First-principles data

| compound | symmetry | system | theory | remark | result | experiment |
|---|---|---|---|---|---|---|
| rhombohedral ordered In0.2Ga0.8As (11-20) surface | R3m | 6.2 Å film | GGA-PBE | - | ionization energy 4.99 eV | - |
| hexagonal VBC (11-20) surface | P-6m2 | 6.9 Å film | DFT-LDA | - | N(E) within ~0.2 eV of EF 0.622 states/eV per atom | - |
| ZrSi2 | Fddd | - | PET-OMAD-S (machine-learned potential) | - | cell volume per atom 16.2 Å^3/atom | ZrSi2 (Cmcm): volume 16.79 Å³/atom (diffraction) |
| Au | - | (111)-oriented film, about 12 Å thick, with Ni for the outermost Au | GGA-PBEsol | doubtful | z_max − z_min of the atomic positions 8.726 Å | - |
| trigonal ordered SnS1.75Te0.25 | P3m1 | - | DFT-LDA | - | N(E) within ~0.4 eV of EF 0.157 states/eV per atom | - |
| HfSnTe3S | Pm | sheet, 2 layers | PBE+D3(BJ) | doubtful | electron work function 5.31 eV | - |
| rhombohedral NiAl6 | R-3m | - | MACE-MPA-0 (machine-learned potential) | - | cell volume per atom 15.4 Å^3/atom | - |
| tetragonal Li3Cl2Br | I4/mmm | - | DFT-LDA | - | cell volume per atom 16.8 Å^3/atom | - |
| orthorhombic ordered Ta0.75Nb0.25 | Cmmm | - | PET-OMAD-S (machine-learned potential) | without LO-TO splitting | highest Γ-point phonon frequency 166 1/cm | - |
| InGaSe3 | R3m | sheet, 1 layer | DFT-LDA | doubtful | electron affinity χ 6.01 eV | - |
| B2 CoAl (110) surface | - | 10.1 Å film | GGA-PBE | - | N(E) within ~0.2 eV of EF 0.590 states/eV per atom | - |
| CdZnPF | P-6m2 | (11-20) surface, 8.1 Å film | DFT-LDA | - | calculated energy gap 0.87 eV | - |
| monoclinic ordered Hf0.5Zr3.5CN3 | Pm | - | DFT-LDA | doubtful: it includes the strain energy of another functional's geometry | enthalpy of mixing ΔH_mix from the R-3m end members Hf4CN3 and Zr4CN3 2.873 meV per atom | - |
| alpha-SnO | P4/nmm | nanosheet, 1 layer | optB88-vdW | - | enthalpy of formation -1.32 eV/atom | - |
| monoclinic Ta2W2Mo3 (110) surface | C2/m | 4.4 Å film | r²SCAN | - | surface energy 3.25 J m⁻² | - |
| GeSc2SeTe3 | Imm2 | neutral Se vacancy, 35-atom cell, from the pure elements | AM05 | doubtful: it includes the strain energy of another functional's geometry | formation energy E_f 2.41 eV | - |